DFT (PBEsol) run on LaIrP (space group I41md) finished: formation energy = -1.20 eV per atom
MACE-MPA-0 (machine-learned potential) run on As2 B3 Sb1 (space group Imm2) finished: formation energy = 0.16 eV per atom
PET-OMat-S (machine-learned potential) run on Al1 N3 Sc2 (space group C2/c) finished: formation energy = -1.64 eV per atom
MACE-MPA-0 (machine-learned potential) run on Co1 Fe2 Ni1 (space group P4/mmm) finished: formation energy = 0.01 eV per atom
WC run on Bi1 Fe2 O6 Ti1 (space group R3) (remark: not the ground state) finished: formation energy = -1.76 eV per atom
PET-OMAD-S (machine-learned potential) run on spinel Y₂MgSe₄ finished: formation energy = -1.70 eV per atom
DFT (PBE) run on rock-salt indium monotelluride finished: formation energy = -0.30 eV per atom [experiment: InTe (I4/mcm): formation enthalpy -71.2 kJ/mol (298.15 K, direct synthesis in a calorimetric bomb)]
PET-OMat-S+D3(BJ) (machine-learned potential) run on Au2 Cl1 I5 Rb2 (space group Cm) finished: formation energy = -0.98 eV per atom
DFT (PBEsol) run on ordered Na₀.₁₂₅Li₀.₈₇₅F (space group Fm-3m) finished: formation energy = -2.94 eV per atom
r2SCAN meta-GGA run on Co5 Fe6 Ni1 (space group Cmmm) finished: formation energy = -0.18 eV per atom
PET-OMat-S (machine-learned potential) run on K1 P2 (space group Fd-3m) finished: formation energy = 0.05 eV per atom
DFT-LDA run on HfTa3Se8 (space group Pmmm) (remark: doubtful: it includes the strain energy of another functional's geometry) finished: formation energy = -0.72 eV per atom
DFT (PBEsol) run on ordered Ta₀.₇₅Nb₀.₂₅Bi (space group C2) finished: formation energy = 0.54 eV per atom
rev-vdW-DF2 run on TaW3 (space group Cmmm) (remark: doubtful: it includes the strain energy of another functional's geometry) finished: formation energy = -0.06 eV per atom
MS2 run on Ru3Cu4Al3 (space group Pm) (remark: doubtful: it includes the strain energy of another functional's geometry) finished: formation energy = -0.16 eV per atom
DFT-LDA run on C1 Ge7 (space group P-43m) finished: formation energy = 0.31 eV per atom
PBE+D3(BJ) run on nickel phosphorus trisulfide (space group C2/m) (remark: not the ground state) finished: formation energy = -0.34 eV per atom
DFT (PBEsol) run on As1 Ba1 Mo1 O8 P1 (space group Cm) finished: formation energy = -2.13 eV per atom
PET-OMat-S (machine-learned potential) run on Mo1 Re1 S6 W1, sheet finished: formation energy = -0.73 eV per atom
DFT (PBEsol) run on Ba1 La1 O6 Ru1 Sr1 (space group R3) finished: formation energy = -2.46 eV per atom
PBE+D3(BJ) run on Hg2 Mg2 Se1 Te3 (space group Pm) finished: formation energy = -0.50 eV per atom
WC run on Hf1 Ni2 Si2 (space group I4/mmm) (remark: doubtful: it includes the strain energy of another functional's geometry) finished: formation energy = -0.80 eV per atom
PET-OMat-S (machine-learned potential) run on ordered In₀.₆₂₅Al₀.₃₇₅Te (space group C2) finished: formation energy = -0.30 eV per atom
revPBE run on F8 Mg3 Ni1 (space group P2/m) finished: formation energy = -3.17 eV per atom